Simulation summary

Compound, Symmetry, Case, Method, Remark, Result, measured
GaAsO₄ (gallium arsenate), "I4̄, No. 82", -, SevenNet-0 (machine-learned potential), -, average volume per atom 17 Å3/atom, "GaAsO4 (P3121): volume 13.61 Å³/atom (173 K, diffraction)"
MgCdZnO₃, "P3m1, No. 156", -, GGA-PBEsol, -, ΔHf -1.7 eV atom⁻¹, -
ReNCl4, I4, at 2 GPa, r2SCAN+rVV10, without LO-TO splitting, highest Γ-point phonon frequency 1036 cm^-1, -
Nb₆RuAu, "Pm3̄, No. 200", -, r2SCAN meta-GGA, -, average volume per atom 17 Å3/atom, -
BaCa₂Zn₂, "Cmmm, No. 65", -, GGA-PBEsol, -, ΔHf -0.2 eV atom⁻¹, -
Sn₂S₂SeTe, "P3m1, No. 156", -, vdW-DF-cx, -, computed Eg 0.0 eV, -
ScTi₂N₃, "P3̄m1, No. 164", -, AM05, -, average DOS within approximately ±0.2 eV of the Fermi level 0.318 states/eV per atom, -
Mg₂TaN₃, "C2/c, No. 15", -, GGA-PBEsol, -, static relative permittivity 22, -